compound  symmetry  case  method  remark  result  experiment
GaCu2LaGe  I4mm  on the lattice of LaRh2GaGe  PBEsol  -  phonon-induced electrical resistivity parallel to the basal plane at 300 K 17.98 uOhm cm; ρc (phonon-limited, 300 K) 12.35 uOhm cm; λ 0.339; electronic MFP λe (T = 300 K) 9.455 nm  -
SnHf2Mg  P4/mmm  -  PET-MAD-S 1.6 (machine-learned potential)  -  mean atomic volume 21.0 A^3/atom  -
AlCu2Ir  F-43m  -  SevenNet-0 (machine-learned potential)  without LO-TO splitting  highest-frequency Γ mode without LO–TO splitting 273 cm^-1  -
In3Se2S2  C2/m  -  HSE06  -  formation energy from the elements -0.58 eV/atom  -
ReRb2CsO4  I-4  -  r2SCAN  -  mean atomic volume 22.1 A^3/atom  -
AlB4P4Sb  Imm2  -  PET-OMAD-S (machine-learned potential)  -  bulk modulus B 129 GPa  -
Zn2CdRb2O4  C2/m  -  MACE-MPA-0+D3(BJ) (machine-learned potential)  -  isotropic shear modulus μ (Hill approximation) 18.14 GPa; isotropic Young's modulus in the Voigt–Reuss–Hill (VRH) scheme 48.78 GPa; Poisson's ratio (Voigt–Reuss–Hill average) 0.344; longitudinal sound speed in the polycrystalline material 3.744 km/s; polycrystalline shear wave velocity 1.823 km/s; Debye temperature from elastic constants 241.2 K  -
TaHfMoC3  Imm2  -  PBEsol  -  density of states within about 0.2 eV of the Fermi energy 0.378 states/eV per atom; isotropic shear modulus μ (Hill approximation) 205.7 GPa; isotropic Young's modulus in the Voigt–Reuss–Hill (VRH) scheme 506.7 GPa; Drude plasma energy ħω_p averaged over directions 5.666 eV; bulk resistivity × MFP, directional mean 9.430 10⁻¹⁶ Ω m²; Poisson's ratio (Voigt–Reuss–Hill average) 0.232  -
lithium thiogallate  P-4m2  -  PBEsol  -  me* 0.24 m0  -
PbMn4Ba2Ge3  Amm2  -  PBEsol+DMFT  -  largest local d moment surviving at long times in the paramagnet 2.629 Bohr magnetons; highest instantaneous on-site magnetic moment of the d electrons 3.059 Bohr magnetons  -
Ga3InSb3As  Pm  -  MACE-MPA-0+D3(BJ) (machine-learned potential)  -  isotropic shear modulus μ (Hill approximation) 26.02 GPa; isotropic Young's modulus in the Voigt–Reuss–Hill (VRH) scheme 67.39 GPa; maximum zone-centre vibrational frequency of the computational cell 241.9 cm^-1; mixing energy relative to InGa3Sb4 and InGa3As4 in the Pm structure -4.264 meV per atom; Poisson's ratio (Voigt–Reuss–Hill average) 0.295; empirically estimated Vickers hardness 3.928 GPa  -
Cu4ZnRh  F-43m  on the lattice of RhAuCu4  r2SCAN  -  density of states within about 0.2 eV of the Fermi energy 0.459 states/eV per atom; Drude plasma energy ħω_p averaged over directions 5.005 eV; bulk resistivity × MFP, directional mean 10.58 10⁻¹⁶ Ω m²  -
ScRbO2  P6_3/mmc  at 3 GPa  LDA  -  mean atomic volume 13.5 A^3/atom  ScRbO2 (P63/mmc) at ambient pressure: volume = 14.63 Å³/atom (diffraction)
LaCuZnGa2  I-4m2  -  vdW-DF-cx  -  density of states within about 0.2 eV of the Fermi energy 0.391 states/eV per atom  -
InCuNi2  P4/mmm  -  MACE-MPA-0 (machine-learned potential)  -  isotropic shear modulus μ (Hill approximation) 59.89 GPa; isotropic Young's modulus in the Voigt–Reuss–Hill (VRH) scheme 157.0 GPa; elastic stiffness constant C11 199.2 GPa; elastic stiffness constant C12 94.43 GPa; elastic stiffness constant C13 123.2 GPa; elastic stiffness constant C33 166.8 GPa  -
Sn3CuO4  Amm2  -  HSE06  doubtful: it includes the strain energy of another functional's geometry  formation energy from the elements -0.96 eV/atom  -